crystal  symmetry  case  functional  remark  result  experimental value
Mn1 Zn1  Pm-3m  -  PBE  not the ground state  average DOS within approximately ±0.2 eV of the Fermi level 0.561 states/eV per atom; mean Fermi velocity ⟨vF⟩ 3.229 10⁵ m/s; spin polarization P close to the Fermi level -3.72 %; second-order elastic constant C11 93.29 GPa; second-order elastic constant C12 111.2 GPa; second-order elastic constant C44 107.5 GPa  -
beta-trisilicon tetranitride  P6_3/m  -  PBE  -  volume per atom 10.6 A^3/atom  volume 10.39 Å³/atom (200 K, diffraction)
Mg1 Pb2 S2 Se1  P3m1  -  PET-MAD-S 1.6 (machine-learned potential)  without LO-TO splitting  highest Γ-point phonon frequency 280 1/cm  -
anatase-type ZrO2  I41/amd  -2.25% uniaxial strain along [001]  PBEsol  without LO-TO splitting  highest Γ-point phonon frequency 605 1/cm  unstrained ZrO2 (monoclinic, P21/c): highest zone-centre phonon 753 cm⁻¹ (powder, Raman spectroscopy)
TiSiO4  C2  +1% biaxial strain in the (001) plane  PBEsol  doubtful  effective mass of electrons 6.53 m_e  -
zirconium orthosilicate (ZrSiO4)  P6_3mc  +2% biaxial strain parallel to (0001)  PBEsol  -  volume per atom 23.6 A^3/atom  unstrained ZrSiO4 (I41/amd): volume 10.99 Å³/atom (diffraction)
MgAgZn2  Fm-3m  -  PBE+D3(BJ)  -  volume per atom 16.1 A^3/atom  -
lead monoxide (PbO)  -  sheet, -1.2% in-plane uniaxial strain perpendicular to the shortest lattice vector  PBE  -  CBM depth below vacuum 2.01 eV  -
ordered W0.75Mo0.25  P2/m  shear strain of +4.5% between the [001] and [010] directions  PBE  doubtful: the differences between the cells may be largely numerical noise or rounding  average DOS within approximately ±0.2 eV of the Fermi level 0.475 states/eV per atom; mean Fermi velocity ⟨vF⟩ 7.454 10⁵ m/s  -
hcp copper  P6_3/mmc  -1.2% biaxial strain parallel to (11-20)  PBE  without LO-TO splitting  highest Γ-point phonon frequency 280 1/cm  -
Hf2SnS3Se3  -  sheet  HSE06  -  computed band gap 1.37 eV  -
rock salt magnesium selenide  Fm-3m  -  PBEsol  -  heat of formation -1.26 eV/atom  formation enthalpy -272 kJ/mol (NaCl type (B1), 298 K)
Ce1 Hg2 In3 Rh1  P-4m2  -  revTPSS  -  magnetization M 0.12 μB per atom  -
rutile vanadium(IV) oxide  P4_2/mnm  -  LDA  -  second-order elastic constant C33 456.8 GPa; second-order elastic constant C44 141.8 GPa; νH 0.306  -
kesterite-type copper zinc tin selenide  -  -  RPBE+D3  -  volume per atom 23.1 A^3/atom  Cu2ZnSnSe4 (I-42m): volume 22.93 Å³/atom (diffraction)
Au3 Pd1 Sn1  P3m1  -  r2SCAN  -  average DOS within approximately ±0.2 eV of the Fermi level 0.400 states/eV per atom  -